non-SCC DFTB+LJ (tight binding) run on BN in Fmm2, sheet, 3 layers finished: effective mass of electrons = 0.52 m0
PBEsol run on Zr₂Ti₂TeSe₇, 2D form finished: E_mix (reference: ZrTiSe₄ and ZrTiTe₄ sheets of the same type) = -3.325 meV/atom
r²SCAN run on rock-salt NbC(001) surface, t_film = 4.4 Å (remark: doubtful) finished: vacuum work function = 3.24 eV; vs experiment: NbC (Fm-3m): work function = 4.1 eV
r2SCAN+rVV10 run on VCrP₂Se₈ in C2 finished: volume per atom = 23.7 A^3/atom
PBEsol run on indium gallium aluminum nitride (InGaAlN₃) in Cm (remark: doubtful) finished: hole effective mass (harmonic mean over directions) = 0.385 m0
PBEsol run on cobalt copper silicide (CoCuSi₂) in Pmn2₁, (010)-oriented surface, t_film = 10.3 Å finished: nearest-neighbor distance averaged over all atoms = 2.289 Å, slab thickness between the outermost nuclei = 9.137 Å, minimum interatomic distance = 2.231 Å
PBE+D3 run on epsilon-Ag3Sn in Pmmn, (100) surface, 9.6 Å film finished: density of states N(E) averaged over approximately EF ± 0.2 eV = 0.269 states/eV per atom
LDA run on MgCdF4 in Cmmm, (100) surface, 13.9 Å film finished: ionisation energy = 8.45 eV
Stillinger-Weber (force field) run on Hg3Zn2CdS3Se3 in P31m, (10-10) surface, 6.2 Å film finished: surface energy γ = 0.78 J/m^2
PBE run on Ga4P2AsSb in R3m finished: calculated Eg = 0.00 eV
PBE+D3(BJ) run on MoSeTe in P-3m1, 2D form, 2-layer finished: energy of cleavage = 0.65 J/m^2
PBEsol run on MnPtNi₆ intermetallic in Fm-3m, Fe_Mn defect, substituted fraction x = 1/4 finished: substitution energy E_sub = 0.09 eV
LDA run on Tl₃Cl₂I in P-6m2, v_Tl× defect (7-fold site), 24-atom cell, chemical potentials of the pure elements (remark: doubtful: it includes the strain energy of another functional's geometry) finished: E_f = 1.90 eV
r²SCAN run on Sn₃GeO₈ in Immm, v_Sn× defect (site 1 of 2), 24-atom cell, chemical potentials of the pure elements (remark: doubtful: it includes the strain energy of another functional's geometry) finished: E_f = 12.73 eV
PBE run on hexagonal CrSi₂ finished: cell length a = 4.413 Å, length of lattice vector c = 6.372 Å, ρ_calc = 5.014 g cm⁻³, nearest-neighbor distance averaged over all atoms = 2.476 Å, minimum interatomic distance = 2.475 Å; vs experiment: a = 4.431, c = 6.364 Å (single crystal, XRD), density = 5 g/cm³ (300 K)
optB88-vdW run on Ni₂GeSi in Pmc2₁ (remark: doubtful: it includes the strain energy of another functional's geometry) finished: heat of formation = -0.32 eV atom⁻¹
HSE06@PBE run on GaAlAsSb(11-20) surface in R3m, t_film = 4.2 Å finished: calculated Eg = 2.07 eV
PBEsol run on niobium tungsten telluride (NbWTe₄) in Pmn2₁ finished: volume per atom = 25.0 A^3/atom
PBE+D3(BJ) run on 2H β-GaSe, 2D form, 1-layer finished: ionisation energy = 5.84 eV; vs experiment: GaSe (phase not stated): ionisation energy = 5.4 eV
PBE run on HfC in P63/mmc, (0001) surface, 4.6 Å film finished: nearest-neighbor distance averaged over all atoms = 2.157 Å, slab thickness between the outermost nuclei = 2.183 Å, minimum interatomic distance = 2.157 Å
PBE+D3(BJ) run on In₂SeS in P3m1, 2D form, 1-layer finished: energy of cleavage = 0.30 J/m^2
PBE0@PBE run on indium gallium aluminum nitride (InGaAl₂N₄) in Pm finished: calculated Eg = 3.37 eV
PBE+D2 run on ScVAs₂Cl₂ in Pm, 2D form, 2-layer (remark: doubtful) finished: vacuum work function = 4.81 eV
PBE+D4 run on CsRbBrI in I4/mmm finished: calculated Eg = 3.38 eV
PBE run on B27 TiSi(001) surface, t_film = 5.0 Å finished: surface energy γ = 2.37 J/m^2
PW91 run on Au in Im-3m finished: density of states N(E) averaged over approximately EF ± 0.4 eV = 0.287 states/eV per atom
MS2 run on GeSi₇C₈ in P3m1 finished: calculated maximum gap around the Fermi energy = 2.200 eV, calculated HOMO-LUMO energy gap ΔEHL = 2.200 eV
PBEsol run on zinc-blende ZnSe in F-43m, (110) surface, 8.0 Å film finished: nearest-neighbor distance averaged over all atoms = 2.394 Å, slab thickness between the outermost nuclei = 6.362 Å, minimum interatomic distance = 2.384 Å
PBE run on Pb2ZrTiO6 in Amm2, (010) surface, 4.0 Å film finished: electron affinity χ = 3.41 eV
PBE+D3(BJ) run on GaAl5AsP5 in Pmm2, neutral P-on-Al antisite (next to 4 P), 24-atom cell, from the pure elements (remark: doubtful: it includes the strain energy of another functional's geometry) finished: E_f = 2.93 eV
PBEsol run on scandium aluminum nitride (ScAlN₂) in P4/mmm, v_N× defect (next to 2 Al and 4 Sc), supercell size: 32 atoms finished: average nearest-neighbor outward relaxation at the defect site = 0.054 Å, largest atomic shift in the host crystal = 0.112 Å
PBE run on Ni₃Fe intermetallic in I4/mmm, (100)-oriented surface, t_film = 7.1 Å finished: net magnetization = 1.21 μB/atom